{"compound": "Mo2Co3Ni3", "space_group": "P-6m2", "system": "on the lattice of Mo2Ru3Ni3", "method": "r²SCAN-L", "electronic density of states near the Fermi level (within about 0.2 eV) [states/eV per atom]": 1.181}
{"compound": "AgRu", "space_group": "P4/mmm, tetragonal", "method": "DFT (PBEsol)", "electronic density of states near the Fermi level (within about 0.2 eV) [states/eV per atom]": 1.363, "mean Fermi speed [10⁵ m/s]": 3.740, "spin polarisation of the electronic states near the Fermi level [%]": 4.01}
{"compound": "Cu4AgSn", "space_group": "C2", "method": "DFT (r2SCAN)", "electronic density of states near the Fermi level (within about 0.2 eV) [states/eV per atom]": 0.271}
{"compound": "HfTi2Al2N5", "space_group": "R-3m", "method": "DFT (r2SCAN)", "electronic density of states near the Fermi level (within about 0.2 eV) [states/eV per atom]": 0.251}
{"compound": "TiRh2Al5", "space_group": "Cm", "system": "+1.6% uniaxial strain along [001], other dimensions held", "method": "DFT-LDA", "electronic density of states near the Fermi level (within about 0.2 eV) [states/eV per atom]": 0.549}
{"compound": "Ir2Co3PtAl2", "space_group": "Pmmm, orthorhombic", "system": "+1% biaxial strain in the (001) plane, other dimensions held", "method": "DFT (r2SCAN)", "electronic density of states near the Fermi level (within about 0.2 eV) [states/eV per atom]": 0.463, "spin polarisation of the electronic states near the Fermi level [%]": -41.53, "maximum atom-resolved spin moment [μB]": 1.989, "energy relative to the unstrained structure [meV atom⁻¹]": 3.685, "⟨σ∥⟩ (tension positive) [GPa]": 4.459}
{"compound": "Mg2SnHg2S5", "space_group": "R3m, rhombohedral", "system": "at 8 GPa", "method": "DFT (r2SCAN)", "electronic density of states near the Fermi level (within about 0.2 eV) [states/eV per atom]": 0.140}
{"compound": "TiPtSi2", "space_group": "Pmmm", "system": "-1% uniaxial strain along [010]", "method": "DFT (r2SCAN)", "electronic density of states near the Fermi level (within about 0.2 eV) [states/eV per atom]": 0.520, "mean Fermi speed [10⁵ m/s]": 4.965, "energy relative to the unstrained structure [meV atom⁻¹]": 0.265, "uniaxial stress σ (positive in tension) [GPa]": -0.380}
{"compound": "Fe3Sn2", "space_group": "R-3m, rhombohedral", "system": "at 3 GPa", "method": "mBEEF", "electronic density of states near the Fermi level (within about 0.2 eV) [states/eV per atom]": 0.420, "spin polarisation of the electronic states near the Fermi level [%]": -1.12, "maximum atom-resolved spin moment [μB]": 2.350, "lab value": "Fe3Sn2 (R-3m) at ambient pressure: ordered moment 2.1 μB (single crystal, for Fe, 5 K, saturation magnetization per Fe)"}
{"compound": "BaSrTiRuO6", "space_group": "F-43m, cubic", "method": "MS-PBEl", "electronic density of states near the Fermi level (within about 0.2 eV) [states/eV per atom]": 0.220, "spin polarisation of the electronic states near the Fermi level [%]": -99.84, "maximum atom-resolved spin moment [μB]": 1.387}
{"compound": "HfTiCoIn", "space_group": "P4mm", "system": "+1% uniaxial strain along [110]", "method": "SOGGA", "electronic density of states near the Fermi level (within about 0.2 eV) [states/eV per atom]": 1.229, "mean Fermi speed [10⁵ m/s]": 2.022, "spin polarisation of the electronic states near the Fermi level [%]": -6.82, "maximum atom-resolved spin moment [μB]": 0.185}
{"compound": "PdAuIn", "space_group": "I4mm, tetragonal", "system": "-1.5% uniaxial strain along [001]", "method": "WC", "electronic density of states near the Fermi level (within about 0.2 eV) [states/eV per atom]": 0.371, "mean Fermi speed [10⁵ m/s]": 10.11}